* monoclinic Li2ReBr6 in C2/m: r2SCAN+rVV10 D_calc 4.92 g/cm³, E_hull (compound itself excluded from the hull) -36 meV atom⁻¹, E_coh 3.26 eV atom⁻¹
* orthorhombic BiMg2O2(PO4) in Cmcm, (221) slab: r2SCAN meta-GGA surface formation energy 0.87 J/m^2
* tetragonal ordered Hg0.8Cd0.2Se in I-4: r2SCAN meta-GGA formation energy per atom -0.35 eV atom⁻¹
* orthorhombic MgZr2N3(101) surface in Pnma: r2SCAN meta-GGA workfunction 2.39 eV
* rhombohedral Ti4Rh3(10-10) surface in R-3: r2SCAN meta-GGA surface formation energy 2.00 J/m^2
* orthorhombic InSbSe3 in Pnma, Ti_Sb defect: the study of a defect in HSE06 (with r2SCAN's lattice and size correction) depth of the defect donor level from the conduction band edge (HSE06 hybrid functional) 0.74 eV, HSE06 ionization energy of the deepest defect level, measured from the nearer band edge 0.74 eV
* orthorhombic Y2PtS(010) surface in Cmcm: r2SCAN meta-GGA surface formation energy 0.63 J/m^2
* orthorhombic ZnP2 in Imm2: HSE06 hybrid DFT calculated electronic band gap 0.00 eV [expt.: ZnP2 (P41212): band gap = 2.21 eV (optical spectra)]
* monoclinic Ba3Zn2Sb4 in C2/m: r2SCAN meta-GGA B0 35 GPa
* tetragonal CePt2Si2(100) surface in P4/nmm: r2SCAN meta-GGA workfunction 4.03 eV
* tetragonal Zn2GeTe4 in I-42m: r2SCAN+rVV10 shear modulus 20 GPa, E 50 GPa
* orthorhombic Ho3GaTe2 in Immm: r2SCAN+rVV10 B0 65 GPa
* orthorhombic WIr2(130) surface in Cmcm: r2SCAN meta-GGA workfunction 4.97 eV
* hexagonal FeGa2Al6 in P-62m: r2SCAN meta-GGA D_calc 4.27 g/cm³, E_hull (compound itself excluded from the hull) 57 meV atom⁻¹, E_coh 3.59 eV atom⁻¹, total density of states (TDOS) at EF 0.23 per eV per atom
* CsCl-type ZrOs: DFT-LDA B0 237 GPa
* pyrite-type PdAs2: r2SCAN+rVV10 total magnetic moment per atom 0.00 μB/atom
* monoclinic Cd2NiTeO6 in P21/c: r2SCAN+rVV10 calculated electronic band gap 1.47 eV
* Ba6Mg23 in Fm-3m: r2SCAN meta-GGA (remark: the magnetic order is undecided) total magnetic moment per atom 0.03 μB/atom
* MoCr7 in R-3m, (12-32) surface, no spin: r2SCAN meta-GGA workfunction 4.22 eV
* orthorhombic MnCo4Ga3 in Pmmm: r2SCAN meta-GGA shear modulus 94 GPa, E 239 GPa
* rhombohedral Zr2CoAl3 in R-3m: r2SCAN meta-GGA formation energy of the most stable exchange antisite pair 0.11 eV
* MgTi4Co5 in R-3m: r2SCAN+rVV10 D_calc 6.45 g/cm³, E_hull (compound itself excluded from the hull) 7 meV atom⁻¹, E_coh 4.97 eV atom⁻¹, total density of states (TDOS) at EF 0.37 per eV per atom
* monoclinic Cu7Au3 in C2/m: r2SCAN meta-GGA F adsorption energy (r2SCAN) -0.429 eV
* rhombohedral Pr3TmO6 in R-3: the Hubbard-I limit (on PBEsol, with multiplets scaled to measurement) valence of the f ion in the Hubbard-I limit 3, Hubbard-I excitation energy for fⁿ → fⁿ⁺¹ + valence-band hole 5.5 eV
* rhombohedral Sr7MgAl12O24Se2 in R3m: r2SCAN meta-GGA formation energy per atom -3.20 eV atom⁻¹
* monoclinic CrIn31Sn16Se16 in P2: r2SCAN+rVV10 D_calc 5.46 g/cm³, E_hull (compound itself excluded from the hull) 73 meV atom⁻¹, E_coh 3.15 eV atom⁻¹, total density of states (TDOS) at EF 0.01 per eV per atom
* orthorhombic Mn2Ni in Immm: r2SCAN meta-GGA √⟨v_F²⟩ 4.69 10⁵ m/s, a-axis plasma frequency 3.98 eV, ωp (E ∥ b) 5.13 eV, unscreened plasma frequency along c 5.14 eV
* rhombohedral Ta5Ga2C3 in R-3m: r2SCAN meta-GGA formation energy per atom -0.61 eV atom⁻¹
* Ca2AuP in P21/m: r2SCAN+rVV10 shear modulus 34 GPa, E 86 GPa
* GaAs, V_Ga[0] defect: r2SCAN+rVV10 with the RPA's correction gallium vacancy energy E_vac with the random-phase approximation (RPA) correction 3.71 eV
* rhombohedral Zr5C4O in R-3m: r2SCAN meta-GGA D_calc 6.67 g/cm³, E_hull (compound itself excluded from the hull) 49 meV atom⁻¹, E_coh 7.57 eV atom⁻¹, total density of states (TDOS) at EF 0.30 per eV per atom
* tetragonal GdV2O4 in I41/amd: r2SCAN meta-GGA (remark: the magnetic order is undecided) total magnetic moment per atom 0.00 μB/atom